First-principles data

formula & space group & functional & remark & cell volume per atom [Å³ per atom] & measured \\
\hline
Pd3Cu2Au3 & Amm2 & r2SCAN & - & 15.2 & - \\
SnAu$_2$F$_8$ & P-1, no. 2 & SevenNet-l3i5+D3(BJ) (machine-learned potential) & - & 15.8 & - \\
Pb$_3$ZnSSe$_3$ & Amm2, no. 38 & LDA & - & 26.1 & - \\
Cu$_4$In$_4$Se$_5$S$_3$ & Imm2, no. 44 & r2SCAN & - & 23.3 & - \\
Ru$_2$Ir$_2$Co$_3$ & Cm, no. 8 & PET-OMat-S (machine-learned potential) & - & 13.0 & - \\
BaAuAl$_2$Ge & I4mm, no. 107 & r2SCAN & - & 22.5 & - \\
Zr2Ti3O5 & C2/m & PBEsol & - & 11.6 & - \\
Zn$_3$Tl$_2$Se$_6$ & R3, no. 146 & PBEsol & - & 25.3 & - \\
Ni$_5$Pt$_3$Pd$_6$Al$_2$ & C2, no. 5 & r2SCAN & - & 13.5 & - \\
Ti2PbN & R-3m & MACE-MPA-0 (machine-learned potential) & - & 15.4 & - \\
Zr$_2$ZnGa & Fmmm, no. 69 & PBEsol & - & 17.9 & - \\
Mn3Cr4Fe3CoSi5 & R3m & PBEsol & doubtful & 10.9 & - \\
ordered AlP$_{0.8}$Sb$_{0.2}$ & I-4, no. 82 & HSE06 & - & 22.0 & - \\
Ta$_4$AuC$_2$As & P-6m2, no. 187 & PET-OMat-S (machine-learned potential) & - & 14.7 & - \\
CoPTe & Pca21 & r2SCAN & - & 16.6 & - \\
Hf$_4$NiGe$_4$ & C2/m, no. 12 & r2SCAN & - & 17.1 & - \\
K$_2$MgH$_4$ & I4/mmm, no. 139 & PBEsol & - & 15.3 & volume 15.82 Å³/atom (diffraction) \\
HfSe & I4$_1$md, no. 109 & PBEsol & - & 18.8 & - \\
Cu$_2$HfSe$_3$ & C2/m, no. 12 & r2SCAN & - & 20.9 & - \\
Sn$_2$Pb$_3$HgSe$_6$ & C2/m, no. 12 & r2SCAN & - & 27.9 & - \\
MnGeTe$_3$ & R-3, no. 148 & r2SCAN+rVV10 & - & 28.4 & - \\
Na$_2$Te$_2$AsPO$_{10}$ & P1, no. 1 & MACE-MPA-0 (machine-learned potential) & - & 14.8 & - \\
W$_2$Mn$_4$GeSi & P4/mmm, no. 123 & PBEsol & - & 12.1 & - \\
ordered W$_{0.25}$Mo$_{0.75}$C & Pmn2$_1$, no. 31 & PBEsol & - & 10.2 & - \\